DFT results

We ran optB88-vdW on nickel orthosilicate (Ni2SiO4) (space group Fd-3m) and found that its computed direct band gap is 1.30 eV.
When AgInS2 (I-42d) is measured, the band gap is 1.87 eV (chalcopyrite, 300 K). When chalcopyrite silver indium sulfide (space group I-42d) is calculated with r²SCANh, the computed direct band gap is 1.47 eV.
In experiments on Cu2CdSnSe4 (I-42m), the band gap is 0.96 eV (tetragonal). When stannite copper cadmium tin selenide (on the r2SCAN structure) is calculated with HSE, the computed direct band gap is 0.61 eV.
Experiment gives Tl2Te3 (C2/c) a band gap of 0.7 eV. We ran G₀W₀@HSE06 on dithallium tritelluride (Tl2Te3) (space group Cc) (on the r2SCAN+rVV10 structure) and found that its computed direct band gap is 1.23 eV.
We ran evGW0 on Hg3AsS4Br (space group P6_3mc) (on the r2SCAN structure) and found that its computed direct band gap is 3.05 eV.
As measured, Na2Ta4O11 (R-3c) has a smallest direct gap of 4.5 eV (powder, UV-vis diffuse reflectance). We ran r²SCAN0 on Na2Ta4O11 (space group R-3c) and found that its computed direct band gap is 6.34 eV.
We ran G₀W₀@r²SCAN on Zn2MoO4(TeO3) (space group P21) (on the r2SCAN structure) and found that its computed direct band gap is 5.78 eV.
We ran HSEsol on KAsSe2 (space group Cc) and found that its computed direct band gap is 2.41 eV.